DFT results

triclinic MnVP2O8F2 (space group P-1, triclinic) was studied in r²SCAN+U and HSE06, where its high-frequency dielectric constant equals 3.98, its ε_ionic equals 13.0, its index of refraction equals 2.00, its birefringence equals 0.360, its optical reflectivity at photon energies below E_g equals 0.111 and its α_e equals 19.8 Å³ per formula unit.

Within HSE06, PF5 (space group I4/m) is found to have a high-frequency dielectric constant of 1.94, an index of refraction of 1.39, a birefringence of 0.069, an optical reflectivity at photon energies below E_g of 0.027 and an α_e of 3.84 Å³ per formula unit.

trigonal Mo3CsBr3Cl4 (space group P-31c, trigonal) was studied in HSE06, where its high-frequency dielectric constant equals 3.76, its index of refraction equals 1.94, its birefringence equals 0.008, its optical reflectivity at photon energies below E_g equals 0.102 and its α_e equals 36.5 Å³ per formula unit.

Within HSE06, orthorhombic CuLaCaSeS2 (space group Cmcm, orthorhombic) is found to have a high-frequency dielectric constant of 5.79, an index of refraction of 2.41, a birefringence of 0.167, an optical reflectivity at photon energies below E_g of 0.171 and an α_e of 21.1 Å³ per formula unit.

Within r2SCAN, TiMnIrGe (space group F-43m) is found to have a high-frequency dielectric constant of 26.1, an ε_ionic of 25.2, an index of refraction of 5.11, a birefringence of 0.000, an optical reflectivity at photon energies below E_g of 0.453 and an α_e of 11.3 Å³ per formula unit.

monoclinic CsAgN2O6 (space group C2/m, monoclinic) was studied in r2SCAN, where its high-frequency dielectric constant equals 2.59, its ε_ionic equals 4.23, its index of refraction equals 1.61, its birefringence equals 0.127, its optical reflectivity at photon energies below E_g equals 0.055 and its α_e equals 13.0 Å³ per formula unit.

CaMg5Se6 (space group C2/m) was studied in r2SCAN, where its high-frequency dielectric constant equals 5.70, its ε_ionic equals 11.9, its index of refraction equals 2.39, its birefringence equals 0.004, its optical reflectivity at photon energies below E_g equals 0.168 and its α_e equals 37.5 Å³ per formula unit.

Within HSE06, tetragonal MgCa2PN (space group P4/mmm, tetragonal) is found to have a high-frequency dielectric constant of 8.35, an index of refraction of 2.89, a birefringence of 0.377, an optical reflectivity at photon energies below E_g of 0.236 and an α_e of 15.8 Å³ per formula unit.

Within r2SCAN, Al2GeS4 (space group Cccm) (remark: has imaginary modes) is found to have a high-frequency dielectric constant of 7.67, an index of refraction of 2.77, a birefringence of 0.275, an optical reflectivity at photon energies below E_g of 0.220, an α_e of 24.1 Å³ per formula unit and a highest polar longitudinal optical phonon frequency of 514 cm-1.

monoclinic ScCu2O4 (space group C2/c, monoclinic) was studied in HSE06, where its high-frequency dielectric constant equals 6.40, its index of refraction equals 2.53, its birefringence equals 0.528, its optical reflectivity at photon energies below E_g equals 0.188 and its α_e equals 10.6 Å³ per formula unit.

monoclinic CdBiS2Br (space group C2/m, monoclinic) was studied in r2SCAN, where its high-frequency dielectric constant equals 7.38, its ε_ionic equals 24.1, its index of refraction equals 2.72, its birefringence equals 0.426, its optical reflectivity at photon energies below E_g equals 0.213 and its α_e equals 20.6 Å³ per formula unit.

Within r²SCAN and r²SCAN+rVV10, orthorhombic AuNa2Sb (space group Cmcm, orthorhombic) is found to have a high-frequency dielectric constant of 13.9, an ε_ionic of 6.85, an index of refraction of 3.73, a birefringence of 1.899, an optical reflectivity at photon energies below E_g of 0.333 and an α_e of 19.5 Å³ per formula unit.

Within HSE06, 2H-CuYO2 (space group P6_3/mmc, hexagonal) is found to have a high-frequency dielectric constant of 4.08, an index of refraction of 2.02, a birefringence of 0.136, an optical reflectivity at photon energies below E_g of 0.114 and an α_e of 7.41 Å³ per formula unit.

orthorhombic bromine monochloride (space group Cmcm, orthorhombic) was studied in HSE06, where its high-frequency dielectric constant equals 4.90, its index of refraction equals 2.21, its birefringence equals 1.360, its optical reflectivity at photon energies below E_g equals 0.143 and its α_e equals 7.59 Å³ per formula unit.

monoclinic NaNO (space group P2_1/c, monoclinic) was studied in HSE06, where its high-frequency dielectric constant equals 2.45, its index of refraction equals 1.57, its birefringence equals 0.164, its optical reflectivity at photon energies below E_g equals 0.049 and its α_e equals 2.70 Å³ per formula unit.

monoclinic aluminum niobate was studied in HSE06, where its high-frequency dielectric constant equals 3.72, its index of refraction equals 1.93, its birefringence equals 0.092, its optical reflectivity at photon energies below E_g equals 0.101 and its α_e equals 8.01 Å³ per formula unit.

Within HSE06, trigonal RuCoCaO6 (space group P312, trigonal) is found to have a high-frequency dielectric constant of 8.06, an index of refraction of 2.84, a birefringence of 1.058, an optical reflectivity at photon energies below E_g of 0.230 and an α_e of 17.9 Å³ per formula unit.

monoclinic Mn2CoBa3O9 (space group C2/m, monoclinic) was studied in r²SCAN+U and PBEsol+U, where its high-frequency dielectric constant equals 6.54, its ε_ionic equals 14.4, its index of refraction equals 2.56, its birefringence equals 0.449, its optical reflectivity at photon energies below E_g equals 0.192 and its α_e equals 29.9 Å³ per formula unit.

Within r2SCAN, trigonal GeSi7O16 (space group P3_121, trigonal) is found to have a high-frequency dielectric constant of 2.44, an ε_ionic of 2.20, an index of refraction of 1.56, a birefringence of 0.009, an optical reflectivity at photon energies below E_g of 0.048 and an α_e of 23.7 Å³ per formula unit.

La5Y3O12 (space group I212121) was studied in HSE06, where its high-frequency dielectric constant equals 3.68, its index of refraction equals 1.92, its birefringence equals 0.003, its optical reflectivity at photon energies below E_g equals 0.099 and its α_e equals 38.5 Å³ per formula unit.

tetragonal Cs2ThAs2O8 (space group I4_1/amd, tetragonal) was studied in HSE06, where its high-frequency dielectric constant equals 2.81, its index of refraction equals 1.68, its birefringence equals 0.015, its optical reflectivity at photon energies below E_g equals 0.064 and its α_e equals 22.6 Å³ per formula unit.

tetragonal SnMnSr3O7 (space group I4mm, tetragonal) was studied in HSE06, where its high-frequency dielectric constant equals 4.69, its index of refraction equals 2.17, its birefringence equals 0.146, its optical reflectivity at photon energies below E_g equals 0.136 and its α_e equals 20.9 Å³ per formula unit.

GeO2 (space group Cc) was studied in HSE06, where its high-frequency dielectric constant equals 2.52, its index of refraction equals 1.59, its birefringence equals 0.008, its optical reflectivity at photon energies below E_g equals 0.051 and its α_e equals 3.88 Å³ per formula unit. In experiments on GeO2 (P42/mnm), the electronic permittivity is 4.4 (along c). In experiments on GeO2 (amorphous), the refractive index is 1.6 (glass). In experiments on GeO2 (hexagonal, P3121), the size of the birefringence is 0.04.

orthorhombic TiSr2BaO5 (space group Immm, orthorhombic) was studied in HSE06, where its high-frequency dielectric constant equals 4.01, its index of refraction equals 2.00, its birefringence equals 0.055, its optical reflectivity at photon energies below E_g equals 0.112 and its α_e equals 16.3 Å³ per formula unit.